PBE predicts that merenskyite (palladium ditelluride) (under 3 GPa) has a volume of 23.9 Å³/atom. Experimentally, PdTe2 (P-3m1) at ambient pressure has a volume of 23.90 Å³/atom (113 K, diffraction).
MACE-MPA-0 (machine-learned potential) predicts that HfZrO₄ (hafnium zirconate) in P4̄m2 (+3% equibiaxial strain in (100)) has a volume of 11.9 Å³/atom.
PBEsol predicts that Fe₂KSb₂ in I4/mmm has a volume of 22.3 Å³/atom.
PBE+D3(BJ) gives SnSiGe₂ in P4̄m2 a volume of 24.9 Å³/atom.
PET-OMat-S (machine-learned potential) predicts that WV in Cmmm has a volume of 14.8 Å³/atom.
SevenNet-0 (machine-learned potential) predicts that Fe₂Li₂PAs in P4mm (under uniaxial strain of -2.25% in the [001] direction) has a volume of 14.3 Å³/atom.
PBE gives LaLuAl2O6 in I-42m (-2% uniaxial strain along [110]) a volume of 10.6 Å³/atom.
PBEsol gives TiAl₂BaO₆ in P4/mmm a volume of 10.2 Å³/atom.
LDA gives MoSbBr in P6̄m2 (under 2 GPa) a volume of 20.7 Å³/atom.
PET-OMat-S (machine-learned potential) gives LaAgOS (lanthanum silver oxysulfide) in P3m1 (+0.8% equibiaxial strain in (0001)) a volume of 22.6 Å³/atom. In the lab, unstrained LaAgOS (P4/nmm) shows a volume of 18.53 Å³/atom (diffraction).
GFN1-xTB (tight binding) gives Ga₄PN₃ in P4̄3m (+1% equibiaxial strain in (111)) a volume of 15.4 Å³/atom.
rev-vdW-DF2 gives Mn₂Sb₂Te₅ in P3̄m1 a volume of 28.6 Å³/atom.
LDA gives AlB₂N₃ in Amm2 a volume of 9.5 Å³/atom.
PBEsol predicts that α-caesium chloride has a volume of 33.5 Å³/atom. Measurements on it find a volume of 34.84 Å³/atom (diffraction).
PBE+D3(BJ) gives Sn3PtS6Se2 in Cm a volume of 22.0 Å³/atom.
SevenNet-0 (machine-learned potential) gives GaIn₂SbAs₂ in P3m1 a volume of 29.8 Å³/atom.